Task: estimate the GGA-PBE result for SmIrGe (space group Pnma).
Answer: volume 19.7 Å³/atom

Task: estimate the GGA-PBE result for GdRh2Si2 (space group I4/mmm).
Answer: volume 16.7 Å³/atom

Q: What does r2SCAN+rVV10 give for trigonal InAg3Cl6 (space group P-31c, trigonal)?
A: The volume is 23.5 Å³/atom.

Task: estimate the r2SCAN+rVV10 result for hexagonal Mn2Ba2Sb2O (space group P63/mmc, hexagonal).
Answer: volume 27.1 Å³/atom
Experimentally, it has a volume of 27.50 Å³/atom (diffraction).

Q: What does r²SCAN give for alpha-PbO2 (space group Pbcn, orthorhombic) (spin-unpolarized)?
A: The volume is 13.7 Å³/atom.
Experimentally, PbO2 (Pbcn) has a volume of 13.49 Å³/atom (diffraction).

Q: What does r²SCAN give for cubic Cs3As (space group Fm-3m, cubic)?
A: The volume is 43.3 Å³/atom.
As measured, Cs3As (P63cm) has a volume of 46.77 Å³/atom (293 K, diffraction).

Q: What does GGA-PBE give for cubic MoCrRb2F6 (space group Fm-3m, cubic)?
A: The volume is 16.9 Å³/atom.

Q: What does r2SCAN+rVV10 give for tetragonal InAuS2 (space group I-42d, tetragonal)?
A: The volume is 23.8 Å³/atom.

Q: What does r²SCAN give for hexagonal Re3Ta3Si2B (space group P-62m, hexagonal)?
A: The volume is 13.9 Å³/atom.

Task: estimate the r2SCAN+rVV10 result for monoclinic LaNa3I3Br3 (space group Cm, monoclinic).
Answer: volume 35.2 Å³/atom

Task: estimate the r²SCAN result for tetragonal CrTaGe (space group P4/nmm, tetragonal).
Answer: volume 15.3 Å³/atom

Task: estimate the r²SCAN result for LiGaSn (space group P63mc).
Answer: volume 21.0 Å³/atom